{"compound": "Au3Ga2Pd3", "space_group": "No. 189", "system": "lithium replacing palladium (Li_Pd), substituted fraction x = 1/9", "method": "r2SCAN meta-GGA", "electronic density of states near the Fermi level (within about 0.4 eV) [states/eV per atom]": 0.352}
{"compound": "CaO6SnTe", "space_group": "No. 149", "system": "(11-20) surface plane, 7.9 Å thick layer", "method": "HISS", "IP [eV]": 8.67}
{"compound": "Y2HfZrN4", "space_group": "P2/m", "system": "neutral Hf vacancy, 64-atom cell", "method": "r2SCAN meta-GGA", "remark": "doubtful", "electronic density of states near the Fermi level (within about 0.4 eV) [states/eV per atom]": 0.161}
{"compound": "pyrite-type tin dioxide", "system": "tantalum replacing tin (Ta_Sn), substituted fraction x = 1/8", "method": "BEEF-vdW", "remark": "doubtful: it includes the strain energy of another functional's geometry", "substitution energy E_sub [eV]": -3.19}
{"compound": "Mg3Pd2Ag3", "space_group": "P-62m", "system": "neutral Mg vacancy, 24-atom cell, from the pure elements", "method": "GGA-PBEsol", "formation enthalpy [eV]": 2.13}
{"compound": "Y5Zn", "space_group": "P4/mmm", "system": "(110) surface, 10.0 Å film", "method": "GGA-PBEsol", "E_vac − EF [eV]": 2.96}
{"compound": "O4Sn2Ti", "space_group": "No. 135", "system": "platinum replacing tin (Pt_Sn), substituted fraction x = 1/8", "method": "r²SCAN-L", "remark": "doubtful: it includes the strain energy of another functional's geometry", "substitution energy E_sub [eV]": 4.10}
{"compound": "S2TaTe2W", "space_group": "No. 187", "method": "rVV10", "bulk modulus B [GPa]": 47}
{"compound": "Al2Rh2Sr", "space_group": "No. 129", "system": "(100) surface plane, 8.6 Å thick layer", "method": "GGA-PBEsol", "E_vac − EF [eV]": 3.76}
{"compound": "Na3BiO4", "space_group": "P2/c", "method": "HSE06@PBE", "computed smallest valence-to-conduction band gap at the same k-point [eV]": 2.715, "expt.": "band gap = 2.61 eV (monoclinic, powder)"}
{"compound": "CdSe2Sn", "space_group": "No. 2", "system": "neutral hydrogen interstitial (H_i), relative to the pure elements, supercell of 24 atoms", "method": "PBEsol+D3(BJ)", "remark": "doubtful: it includes the strain energy of another functional's geometry", "formation enthalpy [eV]": 1.04}
{"compound": "KZnP", "space_group": "P63/mmc", "system": "(11-20) surface, 8.1 Å film", "method": "PET-MAD-S 1.6+D3(BJ) (machine-learned potential)", "surface formation energy [J/m^2]": 0.78}